DFT results

LiFeIn4O8 (F-43m); r²SCAN+U; V/N: 12.6 Å3/atom
NbVF7 (R3); r²SCAN+U; V/N: 13.3 Å3/atom
NaBF$_4$ (sodium tetrafluoroborate) (No. 152); r²SCAN; V/N: 11.6 Å3/atom [experiment: NaBF4 (Cmcm): volume 12.11 Å³/atom (diffraction)]
Ta$_3$Nb$_4$B$_5$C$_3$ (No. 44); PBE; V/N: 11.1 Å3/atom